First-principles data

Formula, Symmetry, Case, Method, Remark, net spin moment [μB/atom], experiment
Ba2FeRuO6, "Fm-3m, no. 225", -, DFT-PBEsol, -, 0.6, -
MnSeS, "P3m1, no. 156", (3+3) SL, mBEEF, -, 1.0, -
HfTiI5Br, "Cm, no. 8", (1+1) SL, HSE06+D3(BJ), doubtful, 0.2, -
VFeNiPt, "P4/mmm, no. 123", (1+1) SL, rSCAN, doubtful, 0.2, -
L21 Co2MnSi, -, -, DFT-PBEsol, -, 1.2, "saturation moment per atom = 1.25 μB (Heusler L2_1, low temperature magnetometry)"
Ti2Co3Ir3, "R-3m, no. 166", (2+2) SL, DFT (r2SCAN), -, 0.6, -
NpO2F2 (neptunyl fluoride), -, atomically thin sheet, rev-vdW-DF2, -, 0.2, -
MnCoPt2, "P4/mmm, no. 123", -, DFT (r2SCAN), not the ground state, 1.7, -
TmCd3, "Pm-3m, no. 221", -, DFT-PBEsol, -, 0.3, -
CrTi2HfC2N2, "Cm, no. 8", (2+2) SL, DFT (r2SCAN), -, 0.3, -
Co2Pt, "Pnma, no. 62", -, SOGGA, -, 1.3, -
Sc4Mn2Fe2Si3Ge, Pm, 2 + 2 superlattice, HSEsol, -, 1.1, -
Zr3Ti3CN2, P-31m, 2 + 2 superlattice, DFT (r2SCAN), -, 0.1, -
Nb2Fe, "I4/mmm, no. 139", -, MS-B86bl, -, 0.3, -
Ir4Co3Ni3, "Pmmn, no. 59", (2+2) SL, DFT-PBEsol, doubtful, 0.5, -
Fe2RbSe2, I4/mmm, -, SOGGA, -, 1.2, -
Fe3Pt, "Pmmn, no. 59", -, DFT-PBEsol, doubtful, 0.5, "Fe3Pt (Cu3Au (L1_2) type, ordered, Pm-3m): saturation moment per atom = 2.2 μB (extrapolated to 0 K, magnetization)"
GdLuO3, P-3m1, 2 + 2 superlattice, DFT (r2SCAN), -, 1.4, -
MnCoFe2, "P4/mmm, no. 123", (1+1) SL, PBEsol+SOC, -, 1.9, -
Mg2Cd2CoCu3, "P4mm, no. 99", (1+1) SL, DFT-PBEsol, -, 0.1, -
Mn2AlIn, "P4/mmm, no. 123", -, DFT (LDA), -, 1.3, -
Ti2CuZn3, R-3m, -, hybrid DFT (HSE06), -, 0.5, -
Rb2MnBr4, "I4/mmm, no. 139", -, DD-r2SCANH, not the ground state, 0.7, -
FeCoRuGe, "R-3m, no. 166", (2+2) SL, TM, -, 1.2, "FeCoRuGe (F-43m): saturation moment per atom = 1.25 μB (5 K, isothermal magnetisation)"
Ir2Co2SiGe, "P4mm, no. 99", (1+1) SL, v2-sregTM, "doubtful: the cells may be in different spin or electronic states, so their differences needn't come from the stated change", 0.4, -
TaFe2Ni2Zn, "Imm2, no. 44", (1+1) SL, DFT-PBEsol, -, 0.5, -
FePtCo2Pd8, "Pm, no. 6", -, DFT-PBEsol, -, 0.8, -
Heusler TaCo2Al, -, -, v2-sregTM, -, 0.5, saturation moment per atom = 0.375 μB (L2_1)
Pt2Pd2Fe3Co3, "Pmn2_1, no. 31", (2+2) SL, hybrid DFT (HSE06), -, 1.7, -
TmPdSb, F-43m, -, DFT-PBEsol, -, 0.5, -
MgMnSe2, "P4/nmm, no. 129", (4+4) SL, hybrid DFT (HSE06), not the ground state, 1.2, -
Fe2PtPdSiGe, "P4mm, no. 99", (1+1) SL, WC, -, 0.6, -